Calculated properties

compound, space group, system, theory, result, experiment
HfZrSe2Te2, -, 2D slab, GGA-PBE, cell length a 3.866 angstrom; average nearest-neighbor distance 2.753 angstrom; thickness between the outermost atoms 3.377 angstrom; average bond length from Hf to its 6 closest atoms 2.790 angstrom; average bond length from Zr to its 6 closest atoms 2.809 angstrom, -
YScN2, P4/nmm, -, r²SCAN, cell length a 3.349 angstrom; lattice parameter c 9.393 angstrom; mass per unit volume 5.101 g/cc; average nearest-neighbor distance 2.256 angstrom; smallest interatomic separation 2.170 angstrom, -
RuIr, #166, "Pt replacing Ru, substituted fraction x = 1/16", GGA-PBEsol, cell length a 2.684 angstrom; lattice parameter c 13.20 angstrom; average distance from the dopant site to its 12 nearest neighbors 2.709 angstrom; per-atom volume change ΔV/V_0 0.331 %, -
RuCuAl2, Cmmm, -, GGA-PBEsol, cell length a 5.717 angstrom; b 24.04 angstrom; lattice parameter c 3.037 angstrom, -
MgCdZnO3, #156, "In replacing Zn, substituted fraction x = 1/4", GGA-PBEsol, cell length a 3.128 angstrom; lattice parameter c 7.854 angstrom; average distance from the dopant site to its 6 nearest neighbors 2.198 angstrom; per-atom volume change ΔV/V_0 3.844 %, -
InGa4As5, Imm2, -, GGA-PBE, cell length a 4.126 angstrom; b 20.65 angstrom; lattice parameter c 5.835 angstrom; mass per unit volume 5.133 g/cc; average nearest-neighbor distance 2.505 angstrom; smallest interatomic separation 2.489 angstrom, -
tetragonal tin monophosphide, -, -, GGA-PBE, cell length a 3.870 angstrom; lattice parameter c 6.088 angstrom; mass per unit volume 5.453 g/cc; average nearest-neighbor distance 2.638 angstrom; smallest interatomic separation 2.638 angstrom, "a = 3.831, c = 5.963 Å (GeP type, tetragonal, high-pressure phase quenched to ambient, powder X-ray diffraction), density 5.68 g/cm³ (GeP type, tetragonal, high-pressure phase quenched to ambient, powder X-ray diffraction)"
ZrTiGe2Si2, #3, "Hf replacing Ti (10-fold site), doped with 25% hafnium", GGA-PBE, cell length a 5.099 angstrom; b 8.732 angstrom; lattice parameter c 5.153 angstrom; average distance from the dopant site to its 10 nearest neighbors 2.851 angstrom; per-atom volume change ΔV/V_0 1.501 %, -
tetragonal zircon bismuth vanadium tetraoxide, #141, -, GGA-PBE, cell length a 7.394 angstrom; lattice parameter c 6.477 angstrom; mass per unit volume 6.076 g/cc; average nearest-neighbor distance 1.844 angstrom; smallest interatomic separation 1.730 angstrom, "a = 7.303, c = 6.584 Å (diffraction), density 6.25 g/cm³ (dreyerite, X-ray)"
Sr2CuO4, #139, -, DFT-LDA, cell length a 3.792 angstrom; lattice parameter c 12.07 angstrom; mass per unit volume 5.793 g/cc; average nearest-neighbor distance 2.050 angstrom; smallest interatomic separation 1.896 angstrom, "a = 3.795, c = 12.507 Å (oxygen content 4-δ)"
titanium(II) selenide, -, "thin film exposing the (001) face, with a thickness of about 9 Å", GGA-PBE, cell length a 3.471 angstrom; b 6.476 angstrom; average nearest-neighbor distance 2.538 angstrom; thickness between the outermost atoms 8.621 angstrom, -
ScCu3In2O6, #164, "Zn replacing Cu (site 2 of 2), substituted fraction x = 1/9", GGA-PBEsol, cell length a 3.281 angstrom; lattice parameter c 17.29 angstrom; average distance from the dopant site to its 2 nearest neighbors 1.885 angstrom; per-atom volume change ΔV/V_0 0.907 %, -
HfZrWN3, Imm2, -, GGA-PBE, cell length a 3.162 angstrom; b 4.470 angstrom; lattice parameter c 9.646 angstrom; mass per unit volume 12.07 g/cc; average nearest-neighbor distance 2.199 angstrom; smallest interatomic separation 2.166 angstrom, -
NiTeSe, #156, -, r²SCAN, cell length a 3.715 angstrom; lattice parameter c 5.180 angstrom; mass per unit volume 7.116 g/cc; average nearest-neighbor distance 2.471 angstrom; smallest interatomic separation 2.438 angstrom, "NiTeSe (kitkaite, hexagonal, P-3m1): density 7.19 g/cm³"
Li3Mg2, #156, -, GGA-PBEsol, cell length a 3.096 angstrom; lattice parameter c 25.25 angstrom, -
α-germanium(II) selenide, -, -, rev-vdW-DF2, cell length a 11.00 angstrom; b 3.891 angstrom; lattice parameter c 4.381 angstrom; mass per unit volume 5.370 g/cc; average nearest-neighbor distance 2.589 angstrom; average spacing between adjacent layers 5.500 angstrom, "a = 4.44, b = 3.86, c = 10.81 Å (orthorhombic layered, on the paper's own axes), density 5.6 g/cm³ (orthorhombic, 298 K)"
CuAu-ordered GaAs0.5Sb0.5, #115, -, GGA-PBEsol, cell length a 4.168 angstrom; lattice parameter c 5.890 angstrom, -
WMoSe4, P-3m1, "P substituting for Se (site 1 of 4), 1 in 24", PBE+D3(BJ), cell length a 3.280 angstrom; lattice parameter c 25.29 angstrom; average distance from the dopant site to its 3 nearest neighbors 2.413 angstrom; per-atom volume change ΔV/V_0 -0.835 %, -
Ni2AgTe4, Fd-3m, -, GGA-PBEsol, cell length a 10.99 angstrom; mass per unit volume 7.361 g/cc; average nearest-neighbor distance 2.598 angstrom; average bond length from Ag to its 4 closest atoms 2.685 angstrom, -
AgAl3, #12, -, GGA-PBEsol, cell length a 4.993 angstrom; b 2.894 angstrom; lattice parameter c 9.158 angstrom, -
kieserite-type MgH2SeO5, C2/c, "In substituting for Mg, 1 in 4", GGA-PBEsol, cell length a 6.936 angstrom; b 8.313 angstrom; lattice parameter c 7.769 angstrom; average distance from the dopant site to its 6 nearest neighbors 2.225 angstrom; per-atom volume change ΔV/V_0 4.119 %, -
CdH2, #225, -, r²SCAN, cell length a 5.056 angstrom; mass per unit volume 5.881 g/cc; average nearest-neighbor distance 2.189 angstrom; smallest interatomic separation 2.189 angstrom, -
CaZrO3, P3m1, "Lu substituting for Zr, under +2% of biaxial strain in the (0001) plane (on the ordered crystal's own axes), 1 in 6", DFT-LDA, cell length a 3.596 angstrom; lattice parameter c 5.506 angstrom; average distance from the dopant site to its 4 nearest neighbors 2.142 angstrom; per-atom volume change ΔV/V_0 0.710 %, -
Sc2O3, R-3c, "Al substituting for Sc, 1 in 16", GGA-PBEsol, cell length a 5.290 angstrom; lattice parameter c 14.08 angstrom; average distance from the dopant site to its 6 nearest neighbors 1.982 angstrom; per-atom volume change ΔV/V_0 -1.699 %, -